| Crystal | Space group | System | Method | Remark | Theoretical direct band gap [eV] | measured |
|---|---|---|---|---|---|---|
| Pb₄S₃Se | No. 6 | - | GGA-PBEsol | - | 0.172 | - |
| 6H-silicon carbide | No. 186 | biaxially strained by -2% in the (0001) plane | GFN1-xTB (tight binding) | - | 2.923 | unstrained SiC (3C, F-43m): smallest direct gap = 6.0 eV (298 K) |
| Cd₃ZnSe₄ | No. 215 | - | HSE06+D3(BJ) | - | 1.599 | - |
| CsAlH₄ (cesium aluminum hydride) | No. 62 | - | mBJ | - | 7.080 | - |
| BaTiO₃ (barium titanate) | No. 38 | - | GW (G₀W₀@PBEsol) | - | 4.112 | BaTiO3 (P4mm): smallest direct gap = 3.05 eV (298 K, optical absorption) |
| half-Heusler hafnium nickel tin | - | - | HSE | - | 1.462 | - |
| H2CdO2 | P-3m1 | - | PBE+D2 | - | 2.028 | - |
| Bi₄PbSnTe₈ | - | freestanding sheet | HSE06@PBE | doubtful | 0.460 | - |
| IrSbSe | No. 29 | - | HSEsol | - | 1.910 | - |
| CaLi₄Se₂I₂ | No. 123 | in the Li₄SrSe₂I₂ lattice | PBE+D3 | - | 2.572 | - |
| Zr₃N₄ (zirconium(IV) nitride) | No. 220 | - | HSE06@PBE | - | 2.870 | Zr3N4 (cubic (c-Zr3N4), I-43d): band gap = 1.6 eV |
| Y2Ge2O5 | P-3m1 | - | rev-vdW-DF2 | - | 0.924 | - |
| Ga5AlP6 | Pm | +3% biaxial strain in the (001) plane | RPBE | - | 1.467 | - |
| SnO (tin monoxide) | No. 64 | - | HSE | - | 2.413 | SnO (P4/nmm): smallest direct gap = 2.27 eV |
| CuAu-ordered GaInP₂ | - | - | GW (G₀W₀@PBEsol) | - | 1.508 | GaInP2 (alloy, F-43m): band gap = 1.9 eV (295 K) |
| ZnMg₅O₆ | No. 123 | - | LDA | - | 3.678 | - |
| LiAgClBr | No. 156 | biaxially strained by +3% in the (101̄0) plane | HSE06@PBE | - | 3.316 | - |
| CuNa₃O₃ | No. 136 | - | PBE0 | - | 3.544 | - |
| HgCs₂F₄ | No. 139 | - | LAK | - | 4.085 | - |
| SnSiO₄ | No. 3 | in the TiSiO₄ lattice | MS2 | - | 3.117 | - |
| Al₂GaInSb₄ | No. 115 | - | RPBE | - | 0.198 | - |
| Cd₆Mg₂S₃Se₅ | No. 8 | biaxially strained by -1% in the (001) plane | r²SCAN | - | 1.471 | - |
| Sr₂CsAsI₂ | No. 187 | - | rSCAN | - | 0.830 | - |
| SnHfO₄ | No. 65 | uniaxial [001] strain of +2.4%, laterally clamped | HSE06@PBE | - | 3.909 | - |